With GGA-PBEsol, we obtain for Lu2AgC (space group R-3m) an elastic constant C13 of 67.84 GPa, an elastic constant C33 of 119.3 GPa, an elastic constant C44 of 41.10 GPa, a Drude plasma energy (mean over directions) of 3.982 eV, a Drude plasma energy (in the basal plane) of 4.265 eV and a Drude plasma energy (along c) of 3.343 eV. With revPBE0+SOC, we obtain for CaLa<sub>2</sub>O<sub>6</sub>Zr (space group R3) a calculated smallest direct gap of 6.995 eV. Calculations on Al<sub>2</sub>S<sub>8</sub>Zn<sub>5</sub> (space group I-4m2) with GGA-PBEsol yield a volume of 20 Å³/atom. With GGA-PBEsol, we obtain for HgTe (space group F-43m) (at 4 GPa) (remark: without LO-TO splitting) a top optical phonon of 129 cm-1. When HgTe (zinc blende, F-43m) is measured, the highest zone-centre phonon is 116 cm⁻¹ (film, 1.5 K, resonant Raman scattering). Calculations on Hf4Au4InGa3 (space group P-43m) (at 4 GPa) with r2SCAN+D3(BJ) yield a volume of 20 Å³/atom. Calculations on Hf<sub>2</sub>SSe<sub>5</sub>Sn (space group Cm) with rVV10 yield a bulk modulus of 35 GPa. With GGA-PBEsol, we obtain for PbSe<sub>5</sub>Sr<sub>4</sub> (space group I4/m) (remark: doubtful: two programs disagree under PBEsol) a mean electron mass of 0.24 m_e. Calculations on TiNi2Pt2 (space group C2/m) with r²SCAN yield a volume of 13 Å³/atom. With r2SCAN+D3(BJ), we obtain for Hf<sub>3</sub>SSe<sub>2</sub>Te<sub>3</sub> (space group P1) a volume of 28 Å³/atom. With r²SCAN, we obtain for ordered Mg<sub>0.4</sub>Zn<sub>0.6</sub>O (space group I4/mmm) (remark: doubtful: two programs disagree under PBEsol) a mean lattice thermal conductivity at 300 K of 13.79 W/(m K), a lattice thermal conductivity across the c axis at 300 K of 15.24 W/(m K) and a mean lattice thermal conductivity at 300 K with a single isotope of each element of 14.04 W/(m K). With GGA-PBEsol, we obtain for AgCdY<sub>2</sub> (space group P4/mmm) ((001) in-plane biaxial strain of +2.4%) a volume of 24 Å³/atom. With r²SCAN, we obtain for AuBaCuGe<sub>2</sub> (space group I-4m2) an energy of formation of -0.4 eV/atom. Calculations on Au<sub>5</sub>ScSi (space group P4/mmm) with MACE-MPA-0 (machine-learned potential) yield a volume of 18 Å³/atom. With LDA, we obtain for SSe<sub>2</sub>Sn<sub>2</sub>Te (space group P3m1) an energy of formation of -0.3 eV/atom. Calculations on TiTaC (space group P21/m) with optB88-vdW yield a density of states within about 0.2 eV of the Fermi level of 0.801 states/eV per atom. Calculations on NaCl-type MgSe with PET-OMAD-S+D3(BJ) (machine-learned potential) yield a mean lattice thermal conductivity at 300 K of 14.20 W/(m K) and a mean lattice thermal conductivity at 300 K with a single isotope of each element of 14.80 W/(m K). Calculations on CCdN<sub>2</sub> (space group R-3m) with GGA-PBEsol yield a lattice constant a of 3.535 Å, a lattice constant c of 14.53 Å, a density of 4.827 g/cm³, a mean distance to the nearest neighbour of 1.517 Å and a mean distance from Cd to its 6 nearest neighbours of 2.361 Å. In the lab, CCdN2 (R-3m) shows a = 3.532, c = 14.555 Å (diffraction). Calculations on Ga<sub>3</sub>GdO<sub>6</sub> (space group R3) with r2SCANh yield a volume of 11 Å³/atom. With HSE06+D3, we obtain for SSeZr (space group P2<sub>1</sub>/m) ((100) in-plane biaxial strain of +1.5%, no out-of-plane cell relaxation) a mean distance to the nearest neighbour of 2.604 Å, a shortest distance from Se to its first shell of neighbours of 2.691 Å and a longest distance from Se to its first shell of neighbours of 2.704 Å. With r²SCAN, we obtain for CuGa<sub>2</sub>Ti (space group C2/m) a volume of 14 Å³/atom. Calculations on Fe<sub>2</sub>LaLuO<sub>6</sub> (space group R32) with PET-OMat-S (machine-learned potential) yield a highest zone-centre vibration of the computed cell of 665.3 cm⁻¹. With GGA-PBEsol, we obtain for orthorhombic NiGe (space group Pnma) (-3% biaxial strain in the (001) plane, other dimensions held) a density of states within about 0.2 eV of the Fermi level of 0.299 states/eV per atom, an energy relative to the unstrained cell of 29.75 meV/atom and a mean in-plane stress, positive in tension of -13.11 GPa. Calculations on Se<sub>4</sub>SnY<sub>2</sub> (space group C2/m) with r²SCAN yield a lowest optical phonon at the zone centre (negative if imaginary) of 36.45 cm⁻¹, a mean electronic relative permittivity of 8.180 and a long-wavelength refractive index (mean over directions) of 2.860. Calculations on AgCa<sub>2</sub>GaSe<sub>4</sub> (space group I-42m) with GGA-PBEsol yield an elastic constant C44 of -2.71 GPa.